Simulation summary

- Sc1 Si2 Y1 (space group Amm2, #38), same cell size and shape as YScGe2: r2SCAN mean density of states in a window of roughly ±0.2 eV centred on EF 0.538 states/eV per atom, mean carrier speed at the Fermi energy 4.251 10⁵ m/s
- Mo5 W3 (space group Im-3m, #229): PBEsol mean density of states in a window of roughly ±0.2 eV centred on EF 0.559 states/eV per atom
- Al1 Ga1 Mg1 (space group Imma, #74): HISS mean density of states in a window of roughly ±0.2 eV centred on EF 0.303 states/eV per atom
- Ag1 Sc2 Zn1 (space group P4/mmm, #123): PBEsol mean density of states in a window of roughly ±0.2 eV centred on EF 0.820 states/eV per atom, mean carrier speed at the Fermi energy 2.695 10⁵ m/s, GH 41.97 GPa, Hill Young's modulus EH 108.5 GPa, elastic stiffness coefficient c11 118.1 GPa, elastic stiffness coefficient c12 75.52 GPa
- C2 Ga1 Ge1 Zr4 (space group P-6m2, #187): MS-B86bl mean density of states in a window of roughly ±0.2 eV centred on EF 0.334 states/eV per atom
- Ga2 Rh3 V1 (space group P4/mmm, #123): mBEEF mean density of states in a window of roughly ±0.2 eV centred on EF 0.462 states/eV per atom
- Cu1 Ga1 Ir1 Pt1 (space group F-43m, #216): PBEsol mean density of states in a window of roughly ±0.2 eV centred on EF 0.352 states/eV per atom, mean carrier speed at the Fermi energy 6.066 10⁵ m/s, GH 70.31 GPa, Hill Young's modulus EH 192.1 GPa, elastic stiffness coefficient c11 283.1 GPa, elastic stiffness coefficient c12 217.4 GPa
- Rh1 V1 (space group Pmma, #51): r2SCAN mean density of states in a window of roughly ±0.2 eV centred on EF 1.336 states/eV per atom, mean carrier speed at the Fermi energy 2.861 10⁵ m/s
- Mo3 Nb5 (space group Pmm2, #25): HSE06 mean density of states in a window of roughly ±0.2 eV centred on EF 0.665 states/eV per atom
- HfPt2Zn (space group P4/mmm): PBEsol mean density of states in a window of roughly ±0.2 eV centred on EF 0.560 states/eV per atom, GH 59.92 GPa, Hill Young's modulus EH 163.5 GPa, elastic stiffness coefficient c11 245.8 GPa, elastic stiffness coefficient c12 173.8 GPa, elastic stiffness coefficient c13 168.4 GPa
- N1 W1 Zr1 (space group P31m, #157), same cell size and shape as TiWN: PBEsol mean density of states in a window of roughly ±0.2 eV centred on EF 0.285 states/eV per atom
- TaSi3Ge4 (space group R3m): optB88-vdW mean density of states in a window of roughly ±0.2 eV centred on EF 0.526 states/eV per atom
- Ge1 Si4 Sn3 (space group P2, #3), [001] axis strained uniaxially by +2.4%: SOGGA mean density of states in a window of roughly ±0.2 eV centred on EF 0.053 states/eV per atom, strain-induced change in total energy 3.263 meV atom⁻¹, uniaxial stress σ (positive in tension) 1.822 GPa
- NiSi (space group C2/m), on the lattice of PtSi: PBEsol mean density of states in a window of roughly ±0.2 eV centred on EF 0.491 states/eV per atom, mean carrier speed at the Fermi energy 6.705 10⁵ m/s, orientationally averaged unscreened plasma frequency 6.211 eV, orientation-averaged ρλ product 9.340 10⁻¹⁶ Ω m²; vs lab value: unstrained NiSi (Pnma): plasma energy = 3.8 eV (Drude fit to optical constants)
- As2 B2 In1 Sb1 (space group Imm2, #44): r2SCAN mean density of states in a window of roughly ±0.2 eV centred on EF 0.226 states/eV per atom
- TiPt4Al (space group Cmmm), +3% biaxial strain in the (001) plane: optB88-vdW mean density of states in a window of roughly ±0.2 eV centred on EF 0.424 states/eV per atom
- Ca2 La1 Se3 (space group Immm, #71): LDA mean density of states in a window of roughly ±0.2 eV centred on EF 0.363 states/eV per atom
- As4 Cu1 Zr2 (space group P-4m2, #115), under biaxial strain of +1.5% in the (001) plane: PBEsol mean density of states in a window of roughly ±0.2 eV centred on EF 0.238 states/eV per atom, strain-induced change in total energy 3.537 meV atom⁻¹, direction-averaged in-plane stress σip (positive for tension) 2.290 GPa
- V5Ag (space group Cmmm): SOGGA11 mean density of states in a window of roughly ±0.2 eV centred on EF 1.141 states/eV per atom
- CoPd3 (space group P4/mmm), +2% biaxial strain in the (001) plane, other dimensions held: SOGGA mean density of states in a window of roughly ±0.2 eV centred on EF 1.075 states/eV per atom, mean carrier speed at the Fermi energy 3.361 10⁵ m/s, spin polarisation in the vicinity of the Fermi level -58.09 %, maximum site-projected spin moment 2.072 Bohr magnetons, direction-averaged in-plane stress σip (positive for tension) 8.123 GPa; vs lab value: unstrained CoPd3 (alloy, Fm-3m): ordered moment = 2 μB (for Co, neutron diffuse scattering)
- Bi1 K3 Se4 (space group Cmmm, #65): PBEsol (remark: doubtful) mean density of states in a window of roughly ±0.2 eV centred on EF 0.388 states/eV per atom
- Ge1 Ni2 Si1 Zr2 (space group P4mm, #99), same cell size and shape as Nb2Ni2GeSi: HSE06 mean density of states in a window of roughly ±0.2 eV centred on EF 0.433 states/eV per atom
- Cu1 Hf1 Ni1 Rh1 (space group Pmmm, #47), under biaxial strain of +1.6% in the (001) plane: r2SCAN mean density of states in a window of roughly ±0.2 eV centred on EF 0.253 states/eV per atom, mean carrier speed at the Fermi energy 3.314 10⁵ m/s, direction-averaged in-plane stress σip (positive for tension) 4.466 GPa
- Al2 Co3 Nb1 (space group P4/mmm, #123), P = 10 GPa: LDA mean density of states in a window of roughly ±0.2 eV centred on EF 0.487 states/eV per atom
- Au1 Ni1 Ru1 V1 (space group Pmmm, #47), same cell size and shape as VRuPtAu: PBEsol mean density of states in a window of roughly ±0.2 eV centred on EF 0.877 states/eV per atom, mean carrier speed at the Fermi energy 2.366 10⁵ m/s, spin polarisation in the vicinity of the Fermi level 53.49 %, maximum site-projected spin moment 0.647 Bohr magnetons
- Au2 Ca1 Sr1 (space group Amm2, #38): BEEF-vdW mean density of states in a window of roughly ±0.2 eV centred on EF 0.636 states/eV per atom, mean carrier speed at the Fermi energy 5.020 10⁵ m/s
- B2 FeV, under biaxial strain of -2% in the (001) plane: r2SCAN (remark: doubtful) mean density of states in a window of roughly ±0.2 eV centred on EF 0.907 states/eV per atom, mean carrier speed at the Fermi energy 3.672 10⁵ m/s, spin polarisation in the vicinity of the Fermi level 29.27 %, maximum site-projected spin moment 2.306 Bohr magnetons, strain-induced change in total energy 7.443 meV atom⁻¹, direction-averaged in-plane stress σip (positive for tension) -4.639 GPa; vs lab value: unstrained FeV (Pm-3m): ordered moment = 0.9 μB (for Fe, ordered alloy, sublattice average, slight atomic disorder, neutron diffraction)
- Ag1 Ti1 (space group P4/mmm, #123): r2SCAN mean density of states in a window of roughly ±0.2 eV centred on EF 1.269 states/eV per atom, mean carrier speed at the Fermi energy 3.771 10⁵ m/s
- Co1 Mo4 Nb1 (space group Cmm2, #35), under biaxial strain of +0.8% in the (001) plane: rVV10 mean density of states in a window of roughly ±0.2 eV centred on EF 0.780 states/eV per atom
- Hf2ZrCuN (space group P4/mmm): HSE06 mean density of states in a window of roughly ±0.2 eV centred on EF 0.319 states/eV per atom
- Al2 Ge1 (space group P63/mmc, #194): rVV10 mean density of states in a window of roughly ±0.2 eV centred on EF 0.280 states/eV per atom
- Ge1 Zr2 (space group P4/nmm, #129): vdW-DF2 mean density of states in a window of roughly ±0.2 eV centred on EF 0.759 states/eV per atom, GH 46.21 GPa, Hill Young's modulus EH 120.1 GPa, elastic stiffness coefficient c11 133.3 GPa, elastic stiffness coefficient c12 91.74 GPa, elastic stiffness coefficient c13 59.11 GPa